First-principles data

Formula  Symmetry  Case  Method  Remark  Result  observed
NaBaCdSb  P4/nmm  -  PBEsol  doubtful  density of states within about 0.2 eV of the Fermi level 0.341 states/eV per atom  -
Y₃Co₇Pt₂  R-3m  -  BEEF-vdW  -  net moment 0.68 μB/atom  -
CsCl-type NiTi  -  at a pressure of 16 GPa  r2SCAN  -  volume 12.3 Å³/atom  NiTi (P21/m) at ambient pressure: volume = 13.64 Å³/atom (diffraction)
InSn₂  I4/mmm  -  LDA  -  volume 25.6 Å³/atom  -